{"compound": "MgZn2O3", "space_group": "Cmc21", "system": "(010) surface, 17.0 Å film", "method": "PBE", "mean distance to the nearest neighbour [Å]": 1.956, "distance between the film's outermost nuclei [Å]": 14.99, "shortest distance between two atoms [Å]": 1.846}
{"compound": "MgCdSe2(110) surface", "space_group": "I-42d, tetragonal", "system": "film thickness 17.0 Å", "method": "PBEsol", "ionization energy [eV]": 6.03}
{"compound": "Nb4WCN4", "space_group": "P3m1, trigonal", "system": "P(N) (site 2 of 4), substitution level 1/16", "method": "r2SCAN", "remark": "doubtful: it includes the strain energy of another functional's geometry", "substitution energy [eV]": 3.01}
{"compound": "Li4AgCl5", "space_group": "R-3m, rhombohedral", "system": "Hg(Li) (site 2 of 2), substitution level 1/12", "method": "PBE", "lattice constant a [Å]": 3.768, "lattice constant c [Å]": 45.97, "mean distance from the doped site to its 6 nearest neighbours [Å]": 2.997, "change in volume per atom [%]": 3.847}
{"compound": "NbWMo2S8", "space_group": "Pmm2", "system": "neutral Mo vacancy (site 1 of 2), 24-atom cell", "method": "rev-vdW-DF2", "density of states within about 0.4 eV of the Fermi level [states/eV per atom]": 0.599}
{"compound": "delta-Pd2Al3", "method": "PBE", "lattice constant a [Å]": 4.233, "lattice constant c [Å]": 5.235, "measured": "a = 4.227, c = 5.167 Å"}
{"compound": "GaAlPSb", "space_group": "P3m1, trigonal", "method": "PBEsol", "shear modulus (Hill average) [GPa]": 32.44, "Young's modulus (Hill average) [GPa]": 82.93, "elastic constant C11 [GPa]": 103.9, "elastic constant C12 [GPa]": 43.15, "elastic constant C13 [GPa]": 31.55, "elastic constant C33 [GPa]": 143.1}
{"compound": "CaMnBi2", "space_group": "P4/nmm", "system": "(100) surface, 4.6 Å film", "method": "PBE", "remark": "not the ground state", "calculated band gap [eV]": 0.00, "measured": "bulk CaMnBi2 (P4/nmm): band gap = 0 eV (a metal, no gap)"}
{"compound": "MgCd4ZnSe6", "space_group": "Pm, monoclinic", "system": "H(i)⁰, 24-site supercell, all Δμ = 0 relative to the elemental phases", "method": "MACE-MPA-0+D3(BJ) (machine-learned potential)", "formation energy [eV]": 1.24}
{"compound": "CrFeCoZn(110) surface", "space_group": "F-43m, cubic", "system": "film thickness 4.1 Å", "method": "MACE-MPA-0 (machine-learned potential)", "surface energy [J/m²]": 1.37}
{"compound": "MoN", "space_group": "P63/mmc", "system": "W substituting for Mo (site 1 of 2), under -0.8% of biaxial strain in the (0001) plane, 1 in 16", "method": "LDA", "remark": "doubtful: it includes the strain energy of another functional's geometry", "substitution energy [eV]": 0.24}
{"compound": "nickel monosilicide (NiSi)", "space_group": "Pmmn, orthorhombic", "system": "(010) surface, film thickness 6.6 Å", "method": "r2SCAN", "density of states within about 0.2 eV of the Fermi level [states/eV per atom]": 0.334}
{"compound": "zinc-blende GaP", "space_group": "F-43m", "system": "Si substituting for P, 1 in 16", "method": "PBE", "substitution energy [eV]": 1.76}
{"compound": "Sr3As4(010) surface", "space_group": "Fdd2, orthorhombic", "system": "film thickness 4.4 Å", "method": "PBEsol", "ionization energy [eV]": 3.45}
{"compound": "pyrite iridium oxide", "system": "Fe(Ir), substitution level 1/8", "method": "PBEsol", "density of states within about 0.4 eV of the Fermi level [states/eV per atom]": 0.588, "spin polarisation near the Fermi level [%]": 2.48, "net spin moment of the cell [μB]": 2.273, "largest spin moment on one atom [μB]": 1.331}
{"compound": "tolbachite (CuCl2)", "space_group": "C2/m", "system": "sheet, 3 layers", "method": "PBE+D3(BJ)", "ionization energy [eV]": 6.60}
{"compound": "Hf3ZrGa2", "space_group": "Fmm2, orthorhombic", "method": "r2SCAN", "calculated band gap [eV]": 0.00}
{"compound": "tin dioxide (SnO2)", "space_group": "P3121, trigonal", "system": "(0001) surface, film thickness 10.6 Å", "method": "PBE", "surface energy [J/m²]": 0.46}
{"compound": "PZT 50/50 (Pb2ZrTiO6)", "space_group": "I4/m, tetragonal", "method": "MACE-MPA-0 (machine-learned potential)", "highest zone-centre vibration of the computed cell [cm⁻¹]": 750.3}
{"compound": "HfZrC2", "space_group": "R-3m", "method": "PET-OMAD-S (machine-learned potential)", "volume [Å³ per atom]": 12.5}
{"compound": "SnGe2SeTe2(11-20) surface", "space_group": "P3m1, trigonal", "system": "film thickness 8.3 Å", "method": "HSE06", "calculated band gap [eV]": 0.94}
{"compound": "NiRuAl2", "space_group": "P4/mmm, tetragonal", "method": "PBEsol", "density of states within about 0.4 eV of the Fermi level [states/eV per atom]": 0.269, "highest zone-centre vibration of the computed cell [cm⁻¹]": 410.5}
{"compound": "zinc oxide (ZnO)", "space_group": "F-43m, cubic", "system": "N(O), substitution level 1/16", "method": "PBE", "lattice constant a [Å]": 4.626, "mean distance from the doped site to its 4 nearest neighbours [Å]": 1.948, "change in volume per atom [%]": -0.166}
{"compound": "GeSi5N8", "space_group": "Pm, monoclinic", "system": "Al(Si) (site 4 of 5), doped with 20% aluminum", "method": "LDA", "remark": "doubtful", "net spin moment of the cell [μB]": 0.074, "largest spin moment on one atom [μB]": 0.032}